Compound, Symmetry, Case, Method, Calculated band gap [eV], experimental value
EuPd15Se32, P1, -, HSE06, 0.62, -
N-Nb2O5, -, -, r²SCAN, 2.12, Nb2O5 (U3O8 type): band gap = 3.3 eV
rhombohedral GaSc3O6, "R-3, No. 148", -, TASK, 5.73, -
hexagonal Y2O2S, "P-3m1, No. 164", -, HSE06, 4.16, band gap = 4.6 eV
tetragonal VO5As, "P4/n, No. 85", -, r²SCAN+D4, 2.36, -
Na3Sr2LuW4Re2O24, I-4, -, HSE06, 4.43, -
tetragonal PbMoTa2, "P4/nmm, No. 129", -, r²SCAN, 0.00, -
orthorhombic ZnPt2O, "Cmcm, No. 63", spin-paired calculation, r²SCAN, 0.00, -
rhombohedral VAl3O6, "R3, No. 146", -, HSE06, 3.40, -
(AsH3)(As4S4), P1, -, HSE06, 2.69, -
orthorhombic GaMg2NaTe4, "Pnma, No. 62", -, HSE06, 2.37, -
rhombohedral InTlNa2SeS3, "R3m, No. 160", -, HSE06, 1.10, -
orthorhombic WZn3N4, "Pmn2_1, No. 31", -, HSE06, 3.88, "band gap = 4.0 eV (powder, diffuse reflectance)"
triclinic W7Se2S28, "P1, No. 1", -, HSE06+D3, 2.34, -
rhombohedral RhFe3NbZr, "R3m, No. 160", -, r²SCAN, 0.00, -
Ni4FeO5, I4/m, -, r²SCAN, 0.47, -
Cs2Nb3F9, C2/m, -, HSE06, 2.26, -
tetragonal Ta2CdO6, "P4_2/mnm, No. 136", -, HSE06, 4.27, -
tetragonal Zn2CdMgS4, "I-4, No. 82", -, HSE06, 3.27, -
kotoite-type Cd3B2O6, -, -, G0W0 with spin-orbit coupling, 3.84, -
ZnWN2, P63mc, -, r²SCAN, 0.00, -
CsLiGa2Te2S2, C2/m, -, r²SCAN+rVV10, 1.79, -
triclinic Ag7CmTiV7O8F32, "P1, No. 1", -, HSE06, 2.22, -
NaNb3Mo2O14, R32, -, HSE06, 4.15, -
RaTiO3, Pbcm, -, HSE06, 5.54, -
Li2AuSc2O4Cl, R-3m, -, r²SCAN, 2.56, -
Ge2NbOF7, Pc, -, HSE06, 4.62, -
monoclinic NbFeO4, "Cc, No. 9", -, HSE06, 3.44, "NbFeO4 (phase not stated): optical gap = 2.05 eV (indirect, photoelectrolysis quantum efficiency)"
cristobalite-type BAsO4, "I-4, No. 82", -, HSE06, 6.86, -
trigonal Zn2BaB3As2N3, "P321, No. 150", -, HSE06, 1.44, -
orthorhombic RhHf3B5, "Cmcm, No. 63", -, r²SCAN, 0.00, -
Sr2BiFeSb2O12, P312, -, r²SCAN, 1.34, -